Computed values

Compound & Symmetry & System & measured & Theory & Result \\
\hline
BaGeN2 & Cmce & - & - & r²SCAN & mass density 5.96 g/cc; crystal binding energy relative to isolated atoms 4.56 eV per atom \\
BMgRh & F-43m & - & - & r²SCAN & net spin moment 0.00 μB/atom \\
AgHgSbSe4 & I-4 & - & - & r2SCAN+rVV10 & shear modulus μ 14.4 GPa; Young's modulus 37.9 GPa \\
CoIrNi5 & Cm & pair: Co Ni & - & PET-OMATPES, in a cluster expansion on structures that the potential relaxed and DFT didn't & antisite fraction at 1000 K from an MLIP-based cluster expansion 83.3 %; ordering energy from an MLIP-based cluster expansion 1 meV atom⁻¹ \\
Fe3OsO8 & Cmmm & - & - & r2SCAN+U & V/N 10.6 A^3/atom \\
Ba2NiO6Te & Fm-3m & - & - & r²SCAN & E_f -2.10 eV per atom \\
Br8Lu2Sn & C2/m & - & - & optB86b-vdW & net spin moment 0.00 μB/atom \\
Cd3CrZr2 & Pc & - & - & PBE & net spin moment 0.00 μB/atom \\
Sb3SnTi2 & Cmcm & - & - & r²SCAN & E_f -0.36 eV per atom \\
Al3B2O20P5 & P2_1 & - & - & HSE06 & calculated smallest direct gap 7.88 eV \\
CsF6FeSn & F-43m & - & - & r2SCAN+U & mass density 4.22 g/cc; formation energy with respect to competing phases 146 meV atom⁻¹ \\
Sr3BiCrO3 & P63/m & - & - & r²SCAN & V/N 21.5 A^3/atom \\
Fe2H6N2S3 & C2 & - & - & r²SCAN & net spin moment 0.00 μB/atom \\
Li2PbCl4 & I4/mmm & - & - & r2SCAN+rVV10 & E_f -1.71 eV per atom \\
NaAuF2 & R-3m & - & - & r²SCAN & ion-clamped dielectric constant (r²SCAN) 3.85 \\
CsK2AuO2 & Pnma & - & volume = 23.91 Å³/atom (diffraction) & r²SCAN & V/N 23.8 A^3/atom \\